Benchmark for Gd2Mo3O12 (Pba2)

Volume
- expt.: 17.03 Å³/atom (diffraction)
- calculated, r2SCAN+U: 17.13 Å³/atom
- calculated, r²SCAN: 17.11 Å³/atom